Calculated properties

[DFT (r2SCAN)] alpha-cristobalite GeO2: K0 = 20 GPa; vs measured: GeO2 (P42/mnm): bulk modulus = 259 GPa (single crystal, ultrasonics)
[DFT (PBEsol)] cubic ScZr3N4 [Pm-3m, no. 221]: mean atomic volume = 11.6 Å³ per atom